Computed values

At the r2SCAN meta-GGA level, SnCoZr in P6̄2m shows a volume per atom of 17.6 A^3/atom. As measured, it has a volume of 17.48 Å³/atom (diffraction).
According to r2SCAN meta-GGA, HfO2: monoclinic HfO2 with 1 O and 3 H added, in charge state −1, structure 81a263 has an E − E_initial of -3.26 eV.
According to diode avalanche simulation with ionisation coefficients from HSE06-matched PBE bands and PBE phonons, 0.6 µm of Al3InP4, doped to 1e15 cm⁻³ has a VBD of 43.1 V.
According to r2SCAN meta-GGA, Bi₂CsF₇ in C2/c has a self-trapped hole (STH) binding energy of 1.16 eV, an energy of the self-trapped hole level above the valence band maximum of 2.75 eV and a hole polaron hopping barrier of 0.37 eV.
At the r2SCAN+rVV10 level, the (01-11) surface of BaSn2H in P3m1 shows a surface energy per unit area of 0.37 J m-2.
At the r2SCAN+rVV10 level, a (101̄1) slab of sudburyite (palladium antimonide) shows a work function of 4.69 eV.
According to r2SCAN meta-GGA, the OsPS (100) surface in P2₁/c has a work function of 4.98 eV.
At the r2SCAN meta-GGA level, Sc2Mg2Hf3Al13 in P4mm shows a formation energy per atom of -0.40 eV per atom.
According to r2SCAN meta-GGA, YNiP in P63/mmc has a formation energy per atom of -1.33 eV per atom.
According to r2SCAN meta-GGA, the IrB₃S₃ (110) surface in Cm (remark: may be polar) has a surface energy per unit area of 1.00 J m-2.
According to HSE (32% exact exchange) with Kumagai-Oba charge correction, Al₂₆Ga₁₈B₄N₄₈ doped with carbon has a depth of the (+/−) charge transition level of 1.18 eV and an effective correlation energy U of 0.977 eV.
At the r2SCAN meta-GGA level, Ag₂Cs₂GeS₄ in Pccm shows a formation energy per atom of -0.79 eV per atom.
According to our DFT code (PBE), HfN on GaN with a 14-plane AlN interlayer (strain −2%, indium in plane no. 2 of the channel) (remark: planes in order from the GaN) has a ns of 42.5 10¹²/cm², a buckling of the flattest nitride plane of 0.60 Å, a depth of the electron gas of 3.68 Å and an energy spacing of the quantised sub-bands of 1.06 eV.
According to r2SCAN meta-GGA, the OsRe₄TiN₂ (0001) surface in P3̄m1 has a surface energy per unit area of 2.48 J m-2.
According to HSE (33% exact exchange) with charged-cell correction, GaP incorporating 30% GaAs and 10^19.6 beryllium atoms per cm³, grown at 900 °C with anion share 0.75 under a hydrogen pressure of 10^−1 bar and subsequently heat-treated at 550 °C has an acceptor ionization energy EA of 0.0336 eV.
According to r2SCAN meta-GGA, BeNiThC in P4/nmm has a volume per atom of 14.2 A^3/atom.
At the HSE06 hybrid DFT level, 2H-tin disulfide in P3̄m1 shows a computed E_gap of 2.32 eV. When it is measured, the band gap is 2.34 eV (indirect absorption edge at 5-300 K).
At the HSE06 with charged-cell correction level, aluminum-doped 4H-SiC with a doping concentration of 10^20.25 cm⁻³, annealed at 1250 °C after growth at 2200 °C, an anion share of 1 and a hydrogen pressure of 10^−3 bar (remark: hydrogen from H2 or its compound with the anion, whichever gives it the lower chemical potential) shows an acceptor ionization energy EA of 0.213 eV.
According to VASP (PBE), Al₆Ga₃₀N₃₆ doped with carbon has an Et − Ev of 0.5122 eV, an energy barrier for hole capture of 0.0788 eV, a log₁₀ of the hole capture rate constant of -5.31 cm³/s and a DLTS peak position of 219 K.
At the r2SCAN+rVV10 level, AlAgGeSe₄ in I4̄ shows a volumetric mass density of 5.00 g/cm^3 and an energy of cohesion of 3.66 eV per atom.
According to r2SCAN+rVV10, PbGeTe₂ in R3m has a formation energy per atom of -0.23 eV per atom.
At the r2SCAN+rVV10 level, iridium diboride in Pmmn shows a formation energy per atom of -0.11 eV per atom.
At the HSE06 hybrid DFT level, tetragonal sodium thioantimonate in P4̄2₁c shows a computed E_gap of 3.10 eV.
According to r2SCAN meta-GGA, Pr2MgNi2 in P4/mbm has a volumetric mass density of 6.37 g/cm^3, a ΔE vs. competing phases of -11 meV atom⁻¹ and a N(EF) of 0.68 per eV per atom.
At the r2SCAN meta-GGA level, LuNaO₂ in R3̄m shows a volumetric mass density of 7.31 g/cm^3, a ΔE vs. competing phases of -141 meV atom⁻¹ and an energy of cohesion of 5.83 eV per atom.
At the r2SCAN meta-GGA level, AlCsSiO₄ in F4̄3m shows a volumetric mass density of 3.57 g/cm^3, a ΔE vs. competing phases of 48 meV atom⁻¹ and an energy of cohesion of 5.88 eV per atom.
At the HSE (33% exact exchange) defect and phase energies in mass action level, ZnTe, doped with 10^16.3 cm⁻³ Li, grown at 1000 °C with anion share 0.7 and 10^0 bar of hydrogen, annealed at 450 °C shows a log₁₀ of the solubility C_sol in cm⁻³ of 20.46 and a supersaturation (μ − μ_sat) of -1.20 eV.
According to DFT (PBE), Au₄Ca₃ in R3̄ has a volumetric mass density of 9.04 g/cm^3, a ΔE vs. competing phases of -14 meV atom⁻¹, an energy of cohesion of 3.35 eV per atom and a N(EF) of 0.39 per eV per atom.
At the r2SCAN+rVV10 level, BaThIr in Cmcm shows a volume per atom of 34.3 A^3/atom.
At the r2SCAN+rVV10 level, AlScCO in P3m1 shows a formation energy per atom of -1.95 eV per atom.
According to r2SCAN meta-GGA, Ni₂Mg₂GeSi in P4/nmm has a volume per atom of 15.2 A^3/atom.
According to r2SCAN+rVV10, Pt₂ThGe₂ in P4/nmm has a magnetic moment per atom of 0.00 μB/atom.